Computed values

formula	symmetry	system	lab value	functional	remark	result
In6GaP7	R3m, rhombohedral	-	-	DFT-HSE06	-	calculated electronic band gap 1.27 eV
CuSn4	Ccce	-1% uniaxial strain along [010]	-	DFT-PBEsol	doubtful	E_strained − E_unstrained 0.788 meV/atom
LuIr	P63/mmc, hexagonal	-	LuIr (Pm-3m): volume 18.46 Å³/atom (diffraction)	r²SCAN+D3(BJ)+SOC	-	V/N 21.3 Å³ per atom
BeHgMg2S4	R3m	-	-	DFT-PBEsol	-	K0 63 GPa
Mg2CoZn2Ag	C2/m, monoclinic	-	-	PET-OMat-S (machine-learned potential)	-	V/N 16.3 Å³ per atom
Hf2GaSb3	P-4m2, tetragonal	-	-	DFT-PBEsol	-	V/N 21.5 Å³ per atom
ZrSn3Se8	P2/m, monoclinic	-	-	DFT (LDA)	-	V/N 24.7 Å³ per atom
RbNaH2I4	I222	-	-	DFT-PBEsol	-	formation enthalpy -0.85 eV/atom
Pt2Cu3Ag3	Fmmm, orthorhombic	-	-	DFT (LDA)	doubtful: it includes the strain energy of another functional's geometry	formation energy referenced to the Pm-3m phases of PtCu3 and PtAg3 72.75 meV/atom
MnFe2Co3	P4/mmm, tetragonal	+1.2% (110) biaxial strain	-	DFT-r2SCAN	-	V/N 11.7 Å³ per atom
calcite CaCO3	R-3c	-	-	DD-PBE0	-	calculated electronic band gap 9.09 eV
ScInPbI6	P312	-	-	PET-OMat-S (machine-learned potential)	-	Voigt–Reuss–Hill shear modulus 4.41 GPa; polycrystalline Young's modulus (Hill) 11.68 GPa; C11 21.93 GPa; C12 12.42 GPa; C13 7.35 GPa; C33 11.07 GPa
Cs3RbTe2	P-4m2	-	-	PET-OMat-S (machine-learned potential)	-	lowest q = 0 optical phonon frequency ν_opt (minus sign if imaginary) 33.79 cm-1
delafossite LaCuO2	-	+3% axial strain in the [11-20] direction	-	DFT-HSE06	-	average transverse strain -0.808 %
BaSi4O9	P-6c2	-	-	SevenNet-0 (machine-learned potential)	-	formation enthalpy -2.88 eV/atom
Fe2BiSbO8	Immm, orthorhombic	+1.6% axial strain in the [100] direction	-	DFT-HSE06	-	V/N 11.5 Å³ per atom
NiPd2In3	P-3m1, trigonal	-	-	DFT-PBEsol	-	formation enthalpy -0.37 eV/atom
W3Ge	Pm-3n, cubic	-	-	DFT-r2SCAN	-	V/N 15.3 Å³ per atom
InGa3P4	P3m1, trigonal	-	-	TM	-	V/N 21.3 Å³ per atom
YPt2Al3	P6/mmm	-	-	DFT-PBEsol	-	K0 141 GPa
SnSi2	P3m1, trigonal	-	-	DFT-HSE06	-	calculated direct gap Eg,dir 0.713 eV
MnNi5	Cmmm, orthorhombic	shear strain of +2.25% between the [100] and [010] directions	-	r²SCAN+rVV10	-	near-Fermi-level density of states (DOS, window half-width ≈ 0.2 eV) 0.657 states/eV per atom; spin polarization near the Fermi level -55.01 %; maximum spin magnetic moment on a single atom 3.585 μB; E_strained − E_unstrained 2.611 meV/atom; tangential stress 3.382 GPa
SnGe3RuP4	P1, triclinic	-	-	PET-MAD-S 1.6 (machine-learned potential)	-	Voigt–Reuss–Hill shear modulus 63.12 GPa; polycrystalline Young's modulus (Hill) 155.7 GPa; maximum zone-centre vibrational frequency of the computational cell 383.2 cm-1; formation energy referenced to the P1 phases of Ge4RuP4 and Sn4RuP4 32.30 meV/atom; Poisson's ratio (Voigt–Reuss–Hill average) 0.233; longitudinal wave velocity of the polycrystalline aggregate 5.793 km s⁻¹
Ba2SrSi6	R-3, rhombohedral	-	-	DFT-PBEsol	-	near-Fermi-level density of states (DOS, window half-width ≈ 0.4 eV) 0.315 states/eV per atom; maximum zone-centre vibrational frequency of the computational cell 415.9 cm-1; formation energy referenced to the P-3m1 phases of BaSi2 and SrSi2 4.689 meV/atom